Calculated properties

* MnAgNaTe₂ (space group Cm), at 0.5 GPa: HSE06 largest atomic spin magnetic moment 4.458 μ_B
* Co₂MnB₄ (space group Immm), spins 90° spiral: r2SCAN largest atomic spin magnetic moment 2.087 μ_B
* delta-UGd₆O₁₂: HSE06 largest atomic spin magnetic moment 6.841 μ_B
* CoCuP₂O₇ (space group C2), at 8 GPa: r2SCAN largest atomic spin magnetic moment 2.809 μ_B
* MnCu₂SiS₃Se (space group Cm): rSCAN largest atomic spin magnetic moment 4.364 μ_B
* RhBaSO₆ (space group P312), +1.5% shear strain between [0001] and [11-20]: HSE06 largest atomic spin magnetic moment 0.643 μ_B
* H₄NiO₂Br₂ (space group C2/m): HLE16 largest atomic spin magnetic moment 1.393 μ_B
* MnSrSb₂ (space group P4/nmm), +1.5% biaxial strain in the (001) plane, other dimensions held: SCAN+rVV10 largest atomic spin magnetic moment 4.111 μ_B, E(ε) − E(0) 4.758 meV per atom, average in-plane normal stress (+ tensile, − compressive) 1.750 GPa [experimental value: unstrained MnSrSb2 (orthorhombic Pnma): ordered moment = 4 μB (single crystal, for Mn, 80 K, single-crystal neutron diffraction)]
* MnMg₂IBr₅ (space group Cm), spins alternating (110) planes: HSE06 largest atomic spin magnetic moment 4.554 μ_B
* In₂AgAu₂Co (space group R3m): r2SCAN largest atomic spin magnetic moment 2.221 μ_B
* MnTe₂ (space group P6₃mc): HSE06 largest atomic spin magnetic moment 3.983 μ_B [experimental value: MnTe2 (pyrite, Pa-3): ordered moment = 5 μB (for Mn)]
* Fe₃Mn (space group Pmmn): PBEsol largest atomic spin magnetic moment 0.001 μ_B
* Cu4As6N12O (space group I-43m), at 9 GPa: r2SCAN largest atomic spin magnetic moment 0.555 μ_B
* Co₂SrO₃ (space group Cmmm), +2.25% shear strain between [001] and [010]: HSE06 (remark: doubtful) largest atomic spin magnetic moment 0.935 μ_B
* NaMnPO5 (space group P-1): r2SCAN largest atomic spin magnetic moment 2.597 μ_B
* Cd2FeHgTe4 (space group Pmm2), +2.25% uniaxial strain along [010]: PBEsol largest atomic spin magnetic moment 3.078 μ_B, E(ε) − E(0) 2.115 meV per atom, σ (uniaxial, tension positive) 0.937 GPa
* CrUBa₂O₆ (space group Fm3̄m): PBEsol+U largest atomic spin magnetic moment 2.649 μ_B
* Mn₂Ag₂NiO₆ (space group R3), at 4 GPa: HSE06 largest atomic spin magnetic moment 2.975 μ_B
* UNa₂F₆ (space group P321): r2SCAN largest atomic spin magnetic moment 1.688 μ_B
* Cr₅RbS₈ (space group C2/m), +1% biaxial strain in the (001) plane: mTASK largest atomic spin magnetic moment 3.422 μ_B
* BaCr2O5 (space group Pmmn), +3% uniaxial strain along [001]: HSE06 (remark: doubtful: the result may have an error that comes from the set-up or the analysis) largest atomic spin magnetic moment 1.639 μ_B
* alpha-O (space group C2/m), at 1.5 GPa: LDA largest atomic spin magnetic moment 1.000 μ_B
* CdMnSe2 (space group R3m): PBE0 (remark: not the ground state) largest atomic spin magnetic moment 4.527 μ_B
* Fe₂CsP₂ (space group I4/mmm), on the lattice of CsFe2As2: r²SCAN+SOC (remark: doubtful) largest atomic spin magnetic moment 0.713 μ_B
* NiTaF6 (space group C2/m), on the lattice of PdTaF6: r²SCAN+rVV10 largest atomic spin magnetic moment 1.047 μ_B
* Mn₂La₂O₅ (space group Pbam): HSE06 largest atomic spin magnetic moment 3.988 μ_B
* NbFeBiSrO₆ (space group R3): MS2 largest atomic spin magnetic moment 3.632 μ_B
* MgMnF6 (space group P312): HSE06 largest atomic spin magnetic moment 2.865 μ_B
* VOCl, ultrathin sheet: r2SCAN largest atomic spin magnetic moment 1.877 μ_B
* Ag₃Pt₄Ir (space group P3m1), +1.5% biaxial strain in the (0001) plane: MGGAC (remark: doubtful) largest atomic spin magnetic moment 0.725 μ_B
* NiSr₂F₆ (space group Cmce): PBEsol largest atomic spin magnetic moment 1.681 μ_B
* SnCoO₃ (space group R3̄): TPSS largest atomic spin magnetic moment 2.628 μ_B